Simulation summary

TiPtS2Se2 (P-3m1), under an applied pressure of 6 GPa; HSE06+D3(BJ) (remark: without LO-TO splitting); highest-frequency Γ mode without LO–TO splitting 382 cm-1
ordered AlP0.25As0.25Sb0.5 (R3m), sheared by +3.6% between the [1-100] and [11-20] axes; DFT-PBEsol (remark: without LO-TO splitting); highest-frequency Γ mode without LO–TO splitting 415 cm-1
Hf3MnO (Pm-3m); MACE-MPA-0 (machine-learned potential) (remark: without LO-TO splitting); highest-frequency Γ mode without LO–TO splitting 428 cm-1
InGaSe2Te (Cm), ε_biax = -0.75% in the (001) plane; rVV10 (remark: without LO-TO splitting); highest-frequency Γ mode without LO–TO splitting 271 cm-1
ordered Si0.5Ge0.5 (R-3m), ε_biax = +1% in the (11-20) plane; GFN1-xTB (tight binding) (remark: without LO-TO splitting); highest-frequency Γ mode without LO–TO splitting 426 cm-1; vs expt.: Si0.5Ge0.5 (diamond-type random alloy, Fd-3m): highest zone-centre phonon 490 cm⁻¹ (film, 300 K, Raman scattering)
Cs2PoI6 (I4/m), ε_biax = +3% in the (001) plane; DFT-PBEsol (remark: without LO-TO splitting); highest-frequency Γ mode without LO–TO splitting 140 cm-1
HgHfPd (P4/nmm); SevenNet-l3i5 (machine-learned potential) (remark: without LO-TO splitting); highest-frequency Γ mode without LO–TO splitting 157 cm-1
Ga3B2NAs4 (R3m); DFT-PBEsol (remark: without LO-TO splitting); highest-frequency Γ mode without LO–TO splitting 642 cm-1
LiAlS2O8 (C2/m); r²SCAN+D3(BJ) (remark: without LO-TO splitting); highest-frequency Γ mode without LO–TO splitting 1337 cm-1
Cu2HfP2 (P-3m1); DFT-PBEsol (remark: without LO-TO splitting); highest-frequency Γ mode without LO–TO splitting 358 cm-1
SrAg2SnGe (Imm2); DFT-r2SCAN (remark: without LO-TO splitting); highest-frequency Γ mode without LO–TO splitting 208 cm-1
Ti2MoZr6N3 (C2/m); DFT-PBEsol (remark: without LO-TO splitting); highest-frequency Γ mode without LO–TO splitting 705 cm-1